Calculated properties

compound, space group, case, theory, remark, result, experimental value
Cd3HgTe6Zn2, "Cm, #8", -, HSE, -, formation energy per atom -0.5 eV per atom, -
Pt2Ta, "Cmcm, #63", "ε_[100] = +0.75%, uniaxial", GGA-PBEsol, -, atomic volume 16 Å^3/atom, unstrained Pt2Ta (Cmcm): volume = 15.90 Å³/atom (diffraction)
As2LaZn2, "P-3m1, #164", -, HSE, -, average DOS within approximately ±0.2 eV of the Fermi level 0.307 states/eV per atom, -
CrNb2Zn, "P4/mmm, #123", at the lattice parameters of Nb2MoZn, PET-OMat-S (machine-learned potential), -, minimum optical phonon frequency ω_min at the Γ point (imaginary modes negative) 109.8 cm-1, -
AlGeRu2, "P4/mmm, #123", -, GGA-PBEsol, -, incompressibility 231 GPa, -
ordered HgS0.5Te0.5, "R3m, #160", -, LDA, -, atomic volume 29 Å^3/atom, -
ordered CdS0.75Se0.125Te0.125, "R3m, #160", -, PET-OMAD-S (machine-learned potential), -, shear modulus (VRH average) 16.16 GPa; Young's modulus (Voigt–Reuss–Hill average) 44.20 GPa; single-crystal elastic constant C11 81.58 GPa; single-crystal elastic constant C12 45.06 GPa; single-crystal elastic constant C13 39.88 GPa; single-crystal elastic constant C33 89.28 GPa, -
ordered In0.5Ga0.25Al0.25N, "P-42m, #111", "under biaxial strain of -3% in the (001) plane, other dimensions fixed", MS-B86bl, -, strain energy 28.22 meV atom⁻¹; mean in-plane stress (negative in compression) -11.46 GPa, -
CsNa2YCl6, R3, -, HISS, -, calculated Eg 7.2 eV, -
ordered Ca2SiSe3.5S0.5, "Pm, #6", (100) in-plane biaxial strain of +0.8%, GGA-PBEsol, -, calculated smallest valence-to-conduction band gap at the same k-point 2.345 eV, -
Cu2CoCrO4, C2/m, -, r²SCAN, -, formation energy per atom -1.4 eV per atom, -
L12 Rh3Ta, "Pm-3m, #221", "ε_[110] = -3.6%, uniaxial", PET-OMAD-S (machine-learned potential), -, atomic volume 14 Å^3/atom, unstrained Rh3Ta (Pm-3m): volume = 14.38 Å³/atom (diffraction)
HgTe3Zn2, "P3m1, #156", -, PET-OMat-S (machine-learned potential), without LO-TO splitting, maximum zone-center phonon frequency (no LO-TO splitting) 174 cm-1, -
ISbZn, "Cmcm, #63", -, r2SCAN+rVV10, -, electron effective mass 0.19 m₀, -
CsIO6Sr2, "R-3, #148", -, r2SCAN+D4, -, formation energy per atom -1.9 eV per atom, -
GaIrRuV, "F-43m, #216", at p = 3 GPa, LDA, -, average DOS within approximately ±0.2 eV of the Fermi level 1.116 states/eV per atom; average Fermi velocity 1.734 10⁵ m/s; spin polarization P close to the Fermi level 57.01 %; largest local spin magnetic moment μ_spin 0.673 μB, -
Al2GaP3, "Imm2, #44", (001) in-plane biaxial strain of +2%, HSE, -, calculated smallest valence-to-conduction band gap at the same k-point 2.657 eV, -
Cl2V, "C2/m, #12", shear strain of +4.5% between the [010] and [001] directions, LDA (VWN), -, calculated Eg 0.8 eV, -
ordered Cd0.25Hg0.25Zn0.5Te, "Cm, #8", "ε_[100] = -1%, uniaxial", HSE, -, atomic volume 32 Å^3/atom, -
PbS4Sn2Zn, "Cm, #8", -, HSE, -, atomic volume 26 Å^3/atom, -
YScNb2O8, I-4, -, revPBE0, doubtful: it includes the strain energy of another functional's geometry, mixing energy relative to YNbO4 and ScNbO4 in the I41/a structure 14.33 meV atom⁻¹, -
LaZnCu4, F-43m, -, r²SCAN, -, intrinsic resistivity at 300 K 32 uOhm cm, -
AgCdKS2, "P2/c, #13", -, DD-RSH-CAM, -, calculated Eg 3.7 eV, "AgCdKS2 (alloy, P-3m1): band gap = 1.92 eV (diffuse reflectance)"
CuSn2, "Fm-3m, #225", -, r²SCAN, -, volumetric mass density 7.528 g/cm³; mean NN distance 2.783 Å; lattice parameter along the a axis 6.428 Å; Cu-site bond length averaged over the 8 nearest neighbours 2.783 Å, -